DFT results

Task: estimate the PBE+D3(BJ) result for MoVSSe3 (P3m1, trigonal) ((0001) biaxial strain, ε_∥ = -1%).
Answer: unit cell dimension a 3.216 angstrom and c 12.37 angstrom

Q: What does LDA give for the point defect Bi_Se (next to 3 Mg and 1 Zn) in MgZnSe2 (R3m, rhombohedral) (substituted fraction x = 1/14)?
A: The unit cell dimension a is 4.051 angstrom, the c is 20.30 angstrom, the average distance from the dopant site to its 4 nearest neighbors is 2.711 angstrom and the atomic volume change ΔΩ/Ω_0 is 2.326 %.

Task: estimate the PBEsol result for a (110) thin film of PdSn4 (roughly 8 angstroms thick).
Answer: unit cell dimension a 6.410 angstrom, unit-cell parameter b 6.560 angstrom, mean NN distance 2.695 angstrom and distance between the outermost atomic planes 7.328 angstrom

Task: estimate the PBEsol result for the point defect Al_Ge (4-fold site) in Ge2Si3C3Sn2 (P3m1, trigonal) (25% Al doping).
Answer: unit cell dimension a 3.557 angstrom, c 15.17 angstrom, average distance from the dopant site to its 4 nearest neighbors 2.427 angstrom and atomic volume change ΔΩ/Ω_0 0.065 %

Task: estimate the r2SCAN result for Ni substituting for Zn (site 1 of 4) in MgZnO2 (Cm) (12.5% Ni).
Answer: unit cell dimension a 21.26 angstrom, unit-cell parameter b 3.258 angstrom, c 5.648 angstrom, average distance from the dopant site to its 4 nearest neighbors 1.978 angstrom and atomic volume change ΔΩ/Ω_0 -0.156 %

Q: What does PBE give for GaAlP2 (P-4m2, tetragonal)?
A: The unit cell dimension a is 3.895 angstrom and the c is 5.500 angstrom.

Q: What does PBEsol give for the point defect Pb_Ga in GaAl2N3 (Cmc21, orthorhombic) (substituted fraction x = 1/4)?
A: The unit cell dimension a is 3.175 angstrom, the unit-cell parameter b is 16.61 angstrom, the c is 5.141 angstrom, the average distance from the dopant site to its 4 nearest neighbors is 2.223 angstrom and the atomic volume change ΔΩ/Ω_0 is 4.986 %.

Task: estimate the r2SCAN result for LiS (lithium disulfide) (P63/mmc, hexagonal).
Answer: unit cell dimension a 3.960 angstrom, c 9.582 angstrom, mass per unit volume 1.991 g/cc, mean NN distance 2.361 angstrom and average S nearest-neighbor distance 2.138 angstrom

Task: estimate the PBEsol result for the point defect Ag_Ca (6-fold site) in Ca2AsCl (P3m1, trigonal) (at a (0001) biaxial strain of +1.5% (ordered structure's axes), site fraction 1/18).
Answer: unit cell dimension a 4.377 angstrom, c 7.215 angstrom, average distance from the dopant site to its 6 nearest neighbors 2.853 angstrom and atomic volume change ΔΩ/Ω_0 0.833 %

Q: What does PBEsol give for Bi substituting for Sn (site 2 of 2) in a sheet of Sn3SiS8 (1 in 6)?
A: The unit cell dimension a is 6.181 angstrom, the unit-cell parameter b is 7.172 angstrom, the distance between the outermost atomic planes is 3.092 angstrom, the average distance from the dopant site to its 6 nearest neighbors is 2.703 angstrom and the relative change in area per atom is 1.404 %.

Task: estimate the PBEsol result for Zn substituting for Mg (site 1 of 2) in Mg2SnSiN4 (I-4) (1 in 8).
Answer: unit cell dimension a 4.699 angstrom, c 8.795 angstrom, average distance from the dopant site to its 4 nearest neighbors 2.049 angstrom and atomic volume change ΔΩ/Ω_0 -0.541 %

Task: estimate the PBE result for Ni6MnSe8 (Fm-3m, cubic).
Answer: unit cell dimension a 9.998 angstrom

In the lab, Fe0.2Ni0.8 (alloy, fcc, Fm-3m) shows a density of 8.65 g/cm³ (298 K).
Q: What does LDA give for FeNi4 (Immm, orthorhombic)?
A: The unit cell dimension a is 2.427 angstrom, the unit-cell parameter b is 3.449 angstrom, the c is 12.16 angstrom, the mass per unit volume is 9.485 g/cc, the mean NN distance is 2.422 angstrom and the shortest interatomic distance is 2.421 angstrom.

Q: What does PBEsol give for HfZrTi2N4 (Pmmm)?
A: The unit cell dimension a is 3.106 angstrom, the unit-cell parameter b is 4.383 angstrom and the c is 6.216 angstrom.

Q: What does r2SCAN give for the point defect Ta_Nb in rock salt niobium carbide (Fm-3m, cubic) (substituted fraction x = 1/16)?
A: The unit cell dimension a is 4.480 angstrom, the average distance from the dopant site to its 6 nearest neighbors is 2.226 angstrom and the atomic volume change ΔΩ/Ω_0 is -0.049 %.

Task: estimate the PBEsol result for SnGe2Si3N8 (Pm, monoclinic).
Answer: unit cell dimension a 7.868 angstrom, unit-cell parameter b 3.045 angstrom, c 7.996 angstrom and lattice angle β of the conventional cell 119.3 °

Q: What does PBEsol give for Na2Zn2S3 (P21/c)?
A: The unit cell dimension a is 6.887 angstrom, the unit-cell parameter b is 7.056 angstrom and the c is 6.917 angstrom.

Q: What does PBE give for InGaAl2N4 (Pm, monoclinic)?
A: The unit cell dimension a is 5.266 angstrom, the unit-cell parameter b is 3.246 angstrom, the c is 5.687 angstrom, the mass per unit volume is 5.032 g/cc, the mean NN distance is 1.936 angstrom and the lattice angle β of the conventional cell is 90.18 °.

Task: estimate the r2SCAN result for K2Na2OCl2 (I4/mmm, tetragonal).
Answer: unit cell dimension a 5.170 angstrom, c 13.76 angstrom, mass per unit volume 1.906 g/cc, mean NN distance 2.428 angstrom and average Cl nearest-neighbor distance 2.634 angstrom

Task: estimate the PBE result for Hg3Zn5S8 (P3m1, trigonal).
Answer: unit cell dimension a 3.978 angstrom and c 26.34 angstrom

As measured, TiFe (Pm-3m) has a = 2.976 Å and a density of 6.5 g/cm³ (298 K, as-cast).
Task: estimate the PBE result for TiFe (Pm-3m, cubic).
Answer: unit cell dimension a 2.954 angstrom, mass per unit volume 6.678 g/cc, mean NN distance 2.559 angstrom and average distance from Fe to its 8 nearest neighbors 2.559 angstrom

Task: estimate the PBEsol result for the point defect Ni_Pd in PdAu (R-3m, rhombohedral) (+1% (0001) biaxial strain ({111} of the parent cubic lattice), 1 out of 16 replaced).
Answer: unit cell dimension a 2.846 angstrom, c 13.51 angstrom, average distance from the dopant site to its 12 nearest neighbors 2.787 angstrom and atomic volume change ΔΩ/Ω_0 -0.501 %

Task: estimate the rev-vdW-DF2 result for SbBN2 (P3m1, trigonal).
Answer: unit cell dimension a 2.857 angstrom

Task: estimate the PBEsol result for GaAlN2 (P3m1, trigonal).
Answer: unit cell dimension a 3.146 angstrom, c 5.096 angstrom, mass per unit volume 4.742 g/cc, mean NN distance 1.909 angstrom and average distance from N to its 4 nearest neighbors 1.922 angstrom